- BaTi2O5 (space group Pnma), +1.5% biaxial strain in the (100) plane: rigid-ion Morse (force field) volume 14.0 Å³ per atom [expt.: unstrained BaTi2O5 (C2): volume 12.70 Å³/atom (293 K, diffraction)]
- ZrRuFeSn (space group P4/nmm): r2SCAN density 9.629 g/cm³, mean distance to the nearest neighbour 2.724 Å
- ordered Sr0.5Ca0.5PtAl3 (space group Amm2): PBEsol energy of formation -0.66 eV per atom
- lead thiosilicate (Pb2SiS4) (space group Ama2): DSH computed smallest direct gap 2.665 eV